{"compound": "TaWS2Se2", "space_group": "P-6m2", "method": "LAK", "density of states N(E) averaged over approximately E_F ± 0.2 eV [states/eV per atom]": 0.416}
{"compound": "LaAlO3", "space_group": "I4/mcm", "system": "at 16 GPa", "method": "PBEsol", "a [Å]": 5.212, "unit cell dimension c [Å]": 7.408, "density [g/cc]": 7.061, "mean NN distance [Å]": 1.981, "La-site bond length averaged over the 4 nearest neighbours [Å]": 2.503, "measured": "LaAlO3 (pseudocubic perovskite, R-3c) at ambient pressure: density 6.51 g/cm³ (single crystal, 298 K)"}
{"compound": "InGaScAlO6", "space_group": "R3", "method": "PBEsol", "formation energy from the elements [eV/atom]": -2.56}
{"compound": "GaAlO3", "space_group": "R32", "method": "PBE", "calculated bandgap energy [eV]": 3.73, "measured": "GaAlO3 (alloy, R-3c): band gap 6.45 eV (film, XPS energy-loss onset)"}
{"compound": "In2Te3", "space_group": "R-3m", "method": "LDA (VWN)", "density of states N(E) averaged over approximately E_F ± 0.2 eV [states/eV per atom]": 0.307}
{"compound": "Cu3Mg2CdP4", "space_group": "P-42m", "method": "LDA+SOC", "density of states N(E) averaged over approximately E_F ± 0.2 eV [states/eV per atom]": 0.484}
{"compound": "MgZnGeO4", "space_group": "Imma", "system": "-2% uniaxial strain along [100]", "method": "PBE", "calculated bandgap energy [eV]": 1.91}
{"compound": "TaMoS2Se2", "space_group": "P3m1", "method": "PBE+D3(BJ)", "a [Å]": 3.287, "unit cell dimension c [Å]": 24.71, "density [g/cc]": 7.170, "mean NN distance [Å]": 2.489, "shortest bond length from S to its first coordination sphere [Å]": 2.421, "first-shell S bond distance (max.) [Å]": 2.449}
{"compound": "Ru6Ge2Si", "space_group": "P-6", "system": "-0.5% biaxial strain in the (0001) plane", "method": "PW91", "atomic volume [Å³ per atom]": 14.2}
{"compound": "GeHf2O6", "space_group": "C2", "method": "PBE", "density [g/cc]": 4.565, "mean NN distance [Å]": 1.843, "a [Å]": 9.894, "unit-cell parameter b [Å]": 6.039, "unit cell dimension c [Å]": 6.404, "conventional unit-cell parameter β [°]": 92.14}
{"compound": "Ta8Nb2Ge5", "space_group": "C2/m", "method": "SevenNet-0 (machine-learned potential)", "formation energy from the elements [eV/atom]": -0.14}
{"compound": "HfZrO4", "space_group": "P-4m2", "method": "LDA", "calculated lowest direct band-gap energy E_dir [eV]": 4.240}
{"compound": "ordered Al1.5Ga0.5O3", "space_group": "R3", "method": "HSE06@PBE", "calculated bandgap energy [eV]": 6.31, "measured": "Al1.5Ga0.5O3 (alloy, R-3c): band gap 7.88 eV (film, XPS energy-loss onset)"}
{"compound": "Cd4SSe2Te", "space_group": "P3m1", "method": "r2SCAN", "remark": "without LO-TO splitting", "highest optical phonon frequency at Γ [1/cm]": 272}
{"compound": "Sn5Ge3C2", "space_group": "Cm", "method": "PET-MAD-S 1.6 (machine-learned potential)", "bulk modulus B_0 [GPa]": 65}
{"compound": "InGa2AsSb2", "space_group": "I-4m2", "method": "LDA", "atomic volume [Å³ per atom]": 27.7}
{"compound": "TiTaNbN3", "space_group": "Imm2", "method": "PET-OMat-S (machine-learned potential)", "remark": "without LO-TO splitting", "highest optical phonon frequency at Γ [1/cm]": 565}
{"compound": "LuWAs3", "space_group": "R-3c", "system": "at 2 GPa", "method": "PBEsol", "a [Å]": 7.151, "unit cell dimension c [Å]": 13.76, "density [g/cc]": 9.544, "mean NN distance [Å]": 2.549, "shortest bond length from As to its first coordination sphere [Å]": 2.489, "first-shell As bond distance (max.) [Å]": 2.787}
{"compound": "Nb3MoRu5Co3", "space_group": "Pmm2", "system": "-1% uniaxial strain along [001]", "method": "MACE-MPA-0 (machine-learned potential)", "energy relative to the unstrained structure [meV per atom]": 0.636, "tension-positive uniaxial stress [GPa]": -1.397}
{"compound": "Cs2KMnF6", "space_group": "I4/mmm", "method": "PBE+U", "largest local spin magnetic moment μ_spin [Bohr magnetons]": 3.820}
{"compound": "Ti", "space_group": "P6/mmm", "method": "GFN1-xTB (tight binding)", "bulk modulus B_0 [GPa]": 143, "measured": "bulk modulus 111 GPa (polycrystal, resonant ultrasound)"}
{"compound": "AuPd", "space_group": "P63/mmc", "method": "PBE", "density of states N(E) averaged over approximately E_F ± 0.2 eV [states/eV per atom]": 1.062}
{"compound": "SnCdO2", "system": "two-dimensional (2D) nanosheet", "method": "r2SCAN", "average in-plane Young's modulus of the sheet [N/m]": 20.99}
{"compound": "IrNi3Si4", "space_group": "Pm", "system": "+2% biaxial strain in the (100) plane", "method": "MACE-MPA-0 (machine-learned potential)", "energy relative to the unstrained structure [meV per atom]": 7.252, "mean biaxial stress (tension positive) [GPa]": 4.452}
{"compound": "In4Ga3Sb6As", "space_group": "R3m", "method": "PET-OMat-S (machine-learned potential)", "wavenumber of the lowest-lying optical phonon at the Brillouin zone centre (negative if imaginary) [1/cm]": 21.14}
{"compound": "MgHf2O5", "space_group": "Cmcm", "system": "-1% biaxial strain in the (010) plane", "method": "PBEsol", "a [Å]": 3.896, "unit-cell parameter b [Å]": 10.34, "unit cell dimension c [Å]": 10.26, "density [g/cc]": 7.418, "mean NN distance [Å]": 2.005, "shortest bond length from Hf to its first coordination sphere [Å]": 1.968}
{"compound": "Ba2ZrTiO6", "space_group": "P4/mmm", "method": "r2SCAN", "calculated lowest direct band-gap energy E_dir [eV]": 2.783}
{"compound": "ThRu2Ge2", "space_group": "I4/mmm", "system": "-0.8% uniaxial strain along [110]", "method": "r2SCAN", "remark": "without LO-TO splitting", "highest optical phonon frequency at Γ [1/cm]": 288}
{"compound": "Hg3STe2", "space_group": "P-3m1", "system": "on the lattice of Cd3STe2", "method": "WC", "calculated bandgap energy [eV]": 0.00}
{"compound": "ordered NbS1.5Se0.5", "space_group": "P3m1", "method": "GFN1-xTB (tight binding)", "remark": "without LO-TO splitting", "highest optical phonon frequency at Γ [1/cm]": 340}
{"compound": "AuCl", "system": "two-dimensional (2D) nanosheet, +0.5% biaxial strain in its plane", "method": "HSE06", "calculated bandgap energy [eV]": 3.47}
{"compound": "ZrSiO4", "space_group": "P21", "system": "on the lattice of ZrTiO4", "method": "r2SCAN", "mean NN distance [Å]": 1.719, "Si-site bond length averaged over the 7 nearest neighbours [Å]": 2.132}